DFT-r2SCAN predicts that hexagonal molybdenum niobium sulfide (MoNbS4) (#187) (remark: doubtful: it includes the strain energy of another functional's geometry) has a formation energy of -1.10 eV per atom.

DFT-PBE predicts that TaVO5 (I4mm) (remark: doubtful: it includes the strain energy of another functional's geometry) has a formation energy of -2.46 eV per atom.

PET-OMat-S (machine-learned potential) gives monoclinic Ta-W-Mo compound Ta2W2Mo3 (#12) a formation energy of -0.09 eV per atom.

PBE+D4 predicts that monoclinic Cs2Na2Sb2O5 (#8) (remark: doubtful: it includes the strain energy of another functional's geometry) has a formation energy of -1.35 eV per atom.

SevenNet-l3i5 (machine-learned potential) gives Li2TaNbS6 (R3) a formation energy of -0.94 eV per atom.

DFT-PBEsol predicts that orthorhombic indium gallium aluminum arsenide (In2GaAlAs4) (#25) has a formation energy of -0.27 eV per atom.

LAK predicts that trigonal Pd-In compound Pd2In3 (#164) (remark: doubtful: it includes the strain energy of another functional's geometry) has a formation energy of -0.44 eV per atom. Experiment gives it a formation enthalpy of -276.1 kJ/mol (powder, 320 K, tin solution calorimetry).

DFT-PBEsol gives BaFe2PbO6 (P4/mmm) (remark: doubtful: it includes the strain energy of another functional's geometry) a formation energy of -1.63 eV per atom.

MACE-MPA-0 (machine-learned potential) gives monoclinic SnGeSiN4 (#6) a formation energy of -0.29 eV per atom.

PW91 predicts that trigonal TaSi3C4 (#156) has a formation energy of -0.14 eV per atom.

rVV10 gives hexagonal B3N2Sb (#194) a formation energy of 1.42 eV per atom.

DFT-PBE gives hexagonal lithium magnesium oxide (Li6MgO4) (#186) a formation energy of -1.86 eV per atom.